Simulation summary

Lu(SeO3)F (space group P21/c) / r2SCAN+rVV10 / mean atomic volume 13 Å^3/atom
Ti5TaGeSb (space group Pmm2) / r2SCAN / mean atomic volume 17 Å^3/atom
Ga2S3 (space group R3m) / r2SCAN+rVV10 / mean atomic volume 20 Å^3/atom [experimental value: Ga2S3 (Cc): volume 21.34 Å³/atom (294 K, diffraction)]
HI (space group P-4) / r2SCAN+rVV10 / mean atomic volume 28 Å^3/atom [experimental value: HI (C2/c): volume 28.91 Å³/atom (diffraction)]